First-principles data

At the GFN1-xTB (tight binding) level, WZ GaAs (-1% (112̄0) biaxial strain) shows a ΔE vs. the undeformed cell of 1.661 meV/atom and a mean in-plane stress σ∥ (positive = tensile) of -1.139 GPa.

According to r2SCAN, TeO3 (Pnna) has a cell length a of 5.141 Å, a b lattice parameter of 4.819 Å, a lattice parameter c of 8.363 Å, a density ρ of 5.630 g/cm³, an average distance from each atom to its closest neighbor of 1.921 Å and a mean Te–neighbor distance (6 nearest neighbors) of 1.938 Å. When TeO3 (α) is measured, the density is 5.07 g/cm³.

At the Stillinger-Weber (force field) level, Hg4STe3 (Amm2) shows a B0 of 47 GPa.

At the PBEsol level, tetragonal Hf₂ZrCN₂ (I4/mmm) shows an electronic DOS in a window of about ±0.2 eV centered on the Fermi energy of 0.238 states/eV per atom, a GH of 184.9 GPa, an isotropic Young's modulus in the Voigt–Reuss–Hill (VRH) scheme of 450.6 GPa, an elastic stiffness constant C11 of 509.3 GPa, an elastic stiffness constant C12 of 189.0 GPa and an elastic stiffness constant C13 of 111.5 GPa.

At the r2SCAN+D3(BJ) level, monoclinic Sb₄O₂S₂TeSe (Cm) ([010] axis strained uniaxially by -1%) shows a ΔE vs. the undeformed cell of 0.728 meV/atom and a stress along the uniaxial loading direction (positive for tension) of -0.967 GPa.

At the CHGNet 0.3.0 (machine-learned potential) level, CrB-type TaB ([001] axis strained uniaxially by -0.75%) shows a volume per atom of 11.4 Å³ per atom. In experiments on unstrained TaB (Cmcm), the volume is 11.21 Å³/atom (diffraction).

At the PBEsol level, rhombohedral NaSr₂CsCl₆ (R3) shows an effective mass of electrons of 0.43 m0.

At the HSE06 level, monoclinic MgSbS₂Br (C2/m) shows a calculated energy gap of 2.57 eV.

At the r2SCAN level, Mo6B2Ge (P312) shows a density ρ of 8.219 g/cm³, an average distance from each atom to its closest neighbor of 2.269 Å, a cell length a of 5.598 Å, a lattice parameter c of 4.988 Å, a mean Ge–neighbor distance (6 nearest neighbors) of 2.435 Å and a mean B–neighbor distance (6 nearest neighbors) of 2.254 Å.

According to HSE06, Sr4ZnMg (P4/mmm) has a calculated energy gap of 0.00 eV.

According to r2SCAN+D3(BJ), orthorhombic In₂TlAl₂Sb₅ (Imm2) (at a pressure of 6 GPa) has a calculated lowest direct band-gap energy E_dir of 0.894 eV.

At the LDA level, LaPdSn (P-62m) (+4.5% uniaxial strain along [11-20]) shows an electronic DOS in a window of about ±0.2 eV centered on the Fermi energy of 0.307 states/eV per atom.

According to r2SCAN, In3BN2P2 (Pm) (on the lattice of Ga3BN2P2) has an average distance from each atom to its closest neighbor of 1.871 Å and an average distance from the In site to its first coordination shell of 2.103 Å.

According to LDA, NbNiGe (P4/nmm) has an electronic DOS in a window of about ±0.2 eV centered on the Fermi energy of 0.844 states/eV per atom.

At the r2SCAN level, trigonal Ba₃HfSnPbO₉ (P3m1) (same cell size and shape as Ba₃HfTiSnO₉) shows an average distance from each atom to its closest neighbor of 2.199 Å and an average nearest-neighbor distance at the 6-coordinate Pb site of 2.099 Å.

At the DSH level, Y3ScO6 (R-3) shows a calculated lowest direct band-gap energy E_dir of 7.557 eV.

At the HSE06 level, β-Sn (I41/amd) (+2% biaxial strain in the (110) plane) (remark: without LO-TO splitting) shows a maximum zone-center phonon frequency (no LO-TO splitting) of 123 cm⁻¹. Experiment gives unstrained Sn (β-Sn, I41/amd) a highest zone-centre phonon of 132.5 cm⁻¹ (Γ5 mode, neutron scattering).

According to SCAN+rVV10, cubic La₃YO (Pm3̄m) (at a pressure of 0.5 GPa) has an electronic DOS in a window of about ±0.2 eV centered on the Fermi energy of 0.757 states/eV per atom.

According to DD-r2SCANH, tetragonal NaGaO₂ (I4̄2d) has a calculated energy gap of 6.18 eV.

According to LDA, tetragonal ordered Sr₀.₂₅Ca₀.₇₅S (P4/mmm) has a B0 of 65 GPa.

According to optPBE-vdW, RbLiMgTe2 (I-4m2) has a calculated energy gap of 2.30 eV.

According to LDA, cubic Ba₂AlBiO₆ (Fm3̄m) (remark: without LO-TO splitting) has a maximum zone-center phonon frequency (no LO-TO splitting) of 688 cm⁻¹.

According to HSE06, trigonal Pt₂Cd (P3̄m1) (same cell size and shape as Pt₂Ag) has an electronic DOS in a window of about ±0.2 eV centered on the Fermi energy of 0.404 states/eV per atom and a ⟨vF⟩ of 8.760 10⁵ m/s.

At the r2SCAN level, monoclinic SrGa₂O₄ (C2) (same cell size and shape as SrAl₂O₄) shows a low-frequency dielectric constant of 10.2. In experiments on unstrained SrGa2O4 (P21/c), the static permittivity is 9.2 (ceramic, microwave frequency, sintered at 1275 C).